First-principles data

- K2Li4Mn2O5 [P21/c]: r2SCAN meta-GGA largest atomic spin magnetic moment 4.270 μB
- CeCu2Ge2 [I4/mmm]: DFT (PBEsol) largest atomic spin magnetic moment 0.398 μB [measured: ordered moment 1.04 μB (tetragonal, single crystal, for Ce, 1.5 K, neutron diffraction)]